First-principles data

Task: estimate the r2SCAN result for BaPbBiSbO6 (R3).
Answer: volume 15.9 Å³ per atom

Task: estimate the r2SCAN result for CuW6N9 (P-62m).
Answer: volume 12.0 Å³ per atom

Q: What does r2SCAN give for tetragonal CuHgBe5AlTe8 (P-42m, no. 111)?
A: The bulk modulus is 56 GPa.

Task: estimate the PBEsol result for hexagonal TiV2AlB4 (titanium vanadium aluminum boride) (P6_3/mmc, no. 194).
Answer: shear modulus 180 GPa and Young's modulus 421 GPa

Q: What does r²SCAN+U give for tetragonal Ba2SrFe2O6 (barium strontium iron oxide) (I4/mmm, no. 139)?
A: The bulk modulus is 110 GPa.

Task: estimate the r²SCAN+rVV10 result for trigonal Mg5Sc10HfZrTe21Se3 (P3m1, no. 156) (ISPIN = 1).
Answer: energy of formation -1.31 eV per atom

Q: What does r²SCAN+rVV10 give for orthorhombic BaRu2Si (barium ruthenium silicide) (Cmcm, no. 63)?
A: The volume is 20.1 Å³ per atom.

Task: estimate the r2SCAN result for K2ZnHfSeS3 (Cm).
Answer: energy of formation -1.48 eV per atom

Q: What does r2SCAN give for γ-Ni31Si12?
A: The shear modulus is 76 GPa and the Young's modulus is 204 GPa.
In experiments on Ni31Si12 (P321), the Young's modulus is 177 GPa (average for polycrystalline thin film).

Q: What does DD-r²SCANH with spin-orbit coupling give for orthorhombic InAsO4 (Pbcn, no. 60)?
A: The excess of the least direct gap over the band gap by DD-r2SCANH is 0.02 eV.

Task: estimate the r2SCAN result for hexagonal Sc3Mg2Pt3 intermetallic (P6_3/mcm, no. 193).
Answer: bulk modulus 99 GPa

Task: estimate the r2SCAN result for hexagonal K2MgAu9 intermetallic (P-6m2, no. 187).
Answer: density 12.11 g/cm³, energy above competing phases 31 meV/atom, cohesive energy 3.15 eV/atom and states at Fermi level 0.28 per eV per atom

Q: What does r2SCAN give for a (111) slab of tetragonal TiMo2B2 (titanium molybdenum boride) (P4/mbm, no. 127)?
A: The surface energy is 3.32 J/m².

Task: estimate the r2SCAN result for the rhombohedral Ba3P2Te6(0001) surface (R-3c, no. 167).
Answer: surface energy 0.18 J/m²

Task: estimate the r²SCAN+D4 result for orthorhombic AgSbS2 (Pnma, no. 62).
Answer: net moment 0.00 μB per atom

Q: What does r²SCAN+rVV10 give for hexagonal LiMgSb (lithium magnesium antimonide) (P6_3mc, no. 186)?
A: The volume is 24.1 Å³ per atom.

Task: estimate the r²SCAN+rVV10 result for monoclinic BaPbSnTeSe2 (Cm, no. 8).
Answer: shear modulus 20 GPa and Young's modulus 50 GPa

Q: What does r²SCAN+rVV10 give for cubic Ca3BiI3 (calcium bismuth iodide) (I4_132, no. 214)?
A: The computed band gap is 1.76 eV.

Q: What does HSE06 with spin-orbit coupling give for rhombohedral Pb3As2S8 (R-3c, no. 167)?
A: The excess of the least direct gap over the band gap by HSE06 with spin-orbit coupling is 0.19 eV and the narrowing of HSE06's band gap by spin-orbit coupling is 0.26 eV.

Task: estimate the r2SCAN result for tetragonal Ta19Nb4Pb2 intermetallic (I4/m, no. 87).
Answer: elongation of the equilibrium shape 1.03, flatness of the equilibrium shape 1, share of the equilibrium shape on its main form of face 27 %, mean surface energy of the equilibrium shape 2.32 J/m², formation energy of a 5 nm particle 0.372 eV per atom and sphericity of the equilibrium shape 0.97

Task: estimate the r2SCAN result for a (211) slab of cubic Ni4Zn3Ge (nickel zinc germanide) (Im-3m, no. 229) (ISPIN = 1).
Answer: work function 4.63 eV

Q: What does r²SCAN+rVV10 give for orthorhombic RbCaCl3 (rubidium calcium chloride) (Pnma, no. 62)?
A: The binding energy of a hydrogen-like donor is 217.67 meV, the orbital radius of a hydrogen-like donor is 5.8 Å and the static permittivity that screens a point charge is 6.5.

Q: What does an estimate of Ce³⁺'s light (r²SCAN+U ΔSCF and a learned potential's force constants) give for trigonal BaCa3Mg8N8 (barium calcium magnesium nitride) (P-3m1, no. 164)?
A: The estimated Stokes shift of Ce³⁺ is 0.24 eV and the estimated width of each of Ce³⁺'s two emission bands at 300 K is 204 meV.

Task: estimate the r²SCAN+U result for double perovskite NiMnIn2O6.
Answer: shear modulus 87 GPa and Young's modulus 227 GPa